Calculated properties

## InSe (indium(II) selenide) (space group R3m), 2D sheet, 3-layer slab
revPBE+D3(BJ) results
ionization energy: 5.40 eV

## rock-salt PbSe (space group Fm-3m), (001) surface, 12.2 Å film
HSE03 results
ionization energy: 4.59 eV

## Ge2SSe (space group Pmc21), sheet, 2 layers
vdW-DF-cx results
remark: doubtful
ionization energy: 4.67 eV
measured: Ge2SSe (alloy, Pnma): ionisation energy 5.6 eV (XPS)

## MgCdTe2 (space group I-42d), (110) surface plane, 9.1-Å-thick slab
DFT (PBEsol) results
ionization energy: 5.61 eV

## InGaSTe (space group Pmn2_1), (100) surface plane, 8.2-Å-thick slab
PBE0@PBE results
ionization energy: 6.13 eV

## Na5Cl3Br2 (space group C2/m), (100) surface plane, 18.2-Å-thick slab
HSE06@PBE results
ionization energy: 7.35 eV

## GaAlN2, slab cut parallel to the (11-20) plane, thickness ~8 Å, B replacing the outermost Ga atoms
r2SCAN meta-GGA results
ionization energy: 5.51 eV

## CdZnTe2 (space group Pmn2_1), (100) surface plane, 9.0-Å-thick slab
PBE0@PBE results
ionization energy: 6.24 eV

## rock-salt cadmium(II) sulfide (space group Fm-3m), (110) surface plane, 9.5-Å-thick slab
HSE06 hybrid DFT results
ionization energy: 5.36 eV
measured: CdS (phase not stated): ionisation energy 6.7 eV (single crystal, (110) face, 1x1 surface)

## WS2 (tungsten disulphide), 2D sheet
DFT (PBEsol) results
ionization energy: 5.75 eV

## In2SeS (space group P3m1), 2D sheet, 3-layer slab
DFT-LDA results
remark: doubtful
ionization energy: 6.03 eV

## AlB3N4, 2D sheet
TPSS results
ionization energy: 5.57 eV